Computed values

Calculations on K3AuSn4 (Pmmn) (at 2 GPa) with GGA-PBEsol yield a calculated electronic band gap of 0.2 eV.
With HSE, we obtain for Ni4Pt3Mn (P4/mmm) (+0.5% isotropic strain within the (001) plane) (remark: not the ground state) a calculated electronic band gap of 0.0 eV.
With HSE, we obtain for Cd7S3Te4 (R3m) a calculated electronic band gap of 0.8 eV.
With LDA, we obtain for AlPdLa2 (P4/mmm) a calculated electronic band gap of 0.0 eV.
In experiments on ZrO2 (P21/c), the band gap is 5.5 eV. Calculations on ZrO2 (Pca21) with r²SCANh yield a calculated electronic band gap of 5.3 eV.
Calculations on Ga2Al2AsSb3 (Fmm2) (Aem2 order) with HSE yield a calculated electronic band gap of 1.0 eV.
With HSE, we obtain for Sc2Y3SiTe5 (C2/m) (+1.6% biaxial (010) strain at constant perpendicular cell length) a calculated electronic band gap of 0.0 eV.
With DD-RSH-CAM, we obtain for SiNH6F (R3m) a calculated electronic band gap of 9.3 eV.